Calculated properties

SevenNet-0 (machine-learned potential) gives Mg2OsH6 (space group No. 225) (+2% biaxial (111) strain at constant perpendicular cell length) an E(ε) − E(0) of 4.302 meV per atom and a mean in-plane stress (negative in compression) of 3.886 GPa.
r2SCAN+rVV10 gives Ti2PtS2Se4 (space group No. 156) a calculated energy gap of 0.00 eV.
Experimentally, unstrained PbCl2 (orthorhombic, Pnma) has a band gap of 4.86 eV (5 K, from n=1 and n=2 excitons, assumed hydrogenic, exciton series). HSE06@PBE predicts that cotunnite (PbCl2) (space group No. 62) ((010) plane strained biaxially by +2.4%) (remark: doubtful: the k-points may have missed a band edge, or a crossing of bands) has a calculated energy gap of 4.83 eV.
PBE gives CoNiSi2 (space group No. 4) (ε_[100] = -1.2%, uniaxial) a density of states N(E) averaged over approximately EF ± 0.2 eV of 0.401 states/eV per atom.
r2SCAN predicts that MgSb2O6 (space group No. 65) has an energy relative to the ordered P42/mnm structure of 75.59 meV per atom.
PBE gives a sheet of SbVC2 a unit cell dimension a of 3.298 angstrom, a nearest-neighbor distance averaged over all atoms of 2.010 angstrom, a thickness t measured between outermost atomic centres of 3.418 angstrom, a smallest first-neighbour distance of vanadium of 1.939 angstrom and a longest V–neighbour distance in the first coordination sphere of 1.977 angstrom.
PBE gives LaPb2 (space group No. 191) a density of states N(E) averaged over approximately EF ± 0.2 eV of 0.731 states/eV per atom.
PET-MAD-S 1.6 (machine-learned potential) gives AgNaF2 (space group No. 166) a formation energy of -2.07 eV atom⁻¹.
PBE gives a sheet of In4SSe3Te2 an electron work function of 5.39 eV.
When Li (Fm-3m) is measured, the volume is 21.35 Å³/atom (diffraction). r2SCAN gives Li (space group No. 225) a mean atomic volume of 20.3 A^3/atom.
LDA gives HfZr3Se8 (space group No. 164) ((0001) plane strained biaxially by +0.5%) a mean atomic volume of 23.8 A^3/atom.
PET-OMat-S (machine-learned potential) gives WMo6C7 (space group No. 8) ((100) plane strained biaxially by -2%) a mean atomic volume of 10.1 A^3/atom.
r2SCAN+D3(BJ) predicts that WMoS2Se2 (space group No. 164) has a hole effective mass (harmonic mean over directions) of 1.104 m₀.
Measurements on unstrained Cu3AsS4 (Pmn21) find a volume of 18.27 Å³/atom (diffraction). PET-MAD-S 1.6 (machine-learned potential) gives enargite (Cu3AsS4) ((001) plane strained biaxially by +0.75%) a mean atomic volume of 18.3 A^3/atom.
WC predicts that RuCuAl2 (space group No. 67) (ε_[100] = +2.4%, uniaxial) has a density of states N(E) averaged over approximately EF ± 0.2 eV of 0.519 states/eV per atom.
PBE gives MnZnOTe (space group No. 156) a unit cell dimension a of 3.911 angstrom, a cell parameter along the c axis of 6.244 angstrom, a volumetric mass density of 5.298 g/cc, a nearest-neighbor distance averaged over all atoms of 2.193 angstrom, a smallest first-neighbour distance of tellurium of 2.569 angstrom and a longest Te–neighbour distance in the first coordination sphere of 2.803 angstrom.